Computed values

[GGA-PBEsol] GeScSbSe4 (space group I-4m2, No. 119): volume per atom = 24 A^3/atom
[LDA] FeNbN2 (space group P-4m2, No. 115) (remark: doubtful): density of states within about 0.2 eV of the Fermi energy = 0.837 states/eV per atom, Fermi velocity averaged over the Fermi surface = 2.552 10⁵ m/s
[SevenNet-l3i5 (machine-learned potential)] yttrium orthoniobate (space group Cmmm, No. 65): enthalpy of formation = -2.9 eV/atom
[GGA-PBE] Sn2PbSrO6 (space group P4/mmm, No. 123): B0 = 144 GPa
[GGA-PBEsol] TaNb3As2P2 (space group Pmm2), +2.4% uniaxial strain along [001], other dimensions held: theoretical bandgap = 0.0 eV
[PET-OMat-S (machine-learned potential)] TaMnN2 (space group P-6m2, No. 187) (remark: not the ground state): volume per atom = 10 A^3/atom
[GGA-PBEsol] Zn5CdS6 (space group P3m1, No. 156), at 0.5 GPa: theoretical direct gap Eg,dir = 1.582 eV
[SevenNet-0 (machine-learned potential)] LaYTa2O8 (space group C2), +1.5% biaxial strain in the (001) plane, other dimensions held: E_strained − E_unstrained = 5.047 meV/atom, average in-plane stress (tensile positive) = 3.855 GPa
[r²SCAN] NaNb4O5F (space group P4/mmm), -2% biaxial strain in the (001) plane: a-axis length = 4.071 Å, unit-cell edge length c = 8.330 Å, crystallographic density Dx = 5.939 g/cm3, mean nearest-neighbour (NN) spacing = 2.125 Å, minimum distance from F to its nearest neighbors = 2.155 Å, first-shell F bond distance (max.) = 2.155 Å
[r²SCAN] B4 zinc monoxide, (0001) plane strained biaxially by -2.4%, remaining dimensions unchanged: theoretical bandgap = 1.3 eV [experiment: unstrained ZnO (wurtzite, P63mc): band gap = 3.37 eV]
[EAM (force field)] Ni3Fe5 (space group Cmmm, No. 65) (remark: doubtful: it relaxed to a cell whose proportions differ from the given one's by over 8%): volume per atom = 12 A^3/atom
[SevenNet-l3i5 (machine-learned potential)] trigonal yttrium oxide fluoride, relaxed from C2/m: enthalpy of formation = -3.9 eV/atom [experiment: formation enthalpy = -1235 kJ/mol, or -4.266 eV/atom (powder, 298 K, oxide melt drop solution calorimetry)]
[r²SCAN] SnPbO2, two-dimensional structure, uniaxially strained by -0.75% along a shortest lattice vector: theoretical bandgap = 2.9 eV
[GFN1-xTB (tight binding)] HfTi3O8 (space group P2/m), +2.4% biaxial strain in the (001) plane: E_strained − E_unstrained = 8.225 meV/atom, average in-plane stress (tensile positive) = 5.543 GPa
[LDA] InB2N3 (space group P63/mcm, No. 193) (remark: doubtful: it includes the strain energy of another functional's geometry): enthalpy of formation = -0.8 eV/atom
[SevenNet-0 (machine-learned potential)] NbTaLiNaO6 (space group R3, No. 146): volume per atom = 12 A^3/atom
[GGA-PBE] PtFeSr (space group Imma, No. 74), -2.4% uniaxial strain parallel to [100]: net magnetic moment μ = 0.9 μ_B/atom
[HSE06@PBE] ordered Zn0.25Cd0.75S (space group P-43m, No. 215), P-43m atomic arrangement: theoretical bandgap = 2.1 eV
[PBE+D3(BJ)] SnSSe (space group P-6m2, No. 187), lattice parameters set to WSSe values: density of states within about 0.2 eV of the Fermi energy = 0.455 states/eV per atom
[GGA-PBE] CuKH3 (space group I4/mcm, No. 140), ε_biax = -1.5% in the (001) plane: volume per atom = 12 A^3/atom
[PET-OMat-S+D3(BJ) (machine-learned potential)] Ti2CaBaO6 (space group Fm-3m, No. 225): volume per atom = 12 A^3/atom
[PBE+D3(BJ)] ZrPCl (space group P3m1), -1.6% biaxial strain in the (0001) plane: total (electronic + ionic) dielectric constant = 22
[GGA-PBEsol] ordered W5Ge0.5Si2.5 (space group Fmm2, No. 42), +1.2% uniaxial strain parallel to [010]: first-shell Si bond distance (max.) = 2.832 Å, average transverse strain = -0.337 %
[LDA] W2NbCN2 (space group P-6m2, No. 187), +2.4% uniaxial strain parallel to [0001]: average transverse strain = -0.534 %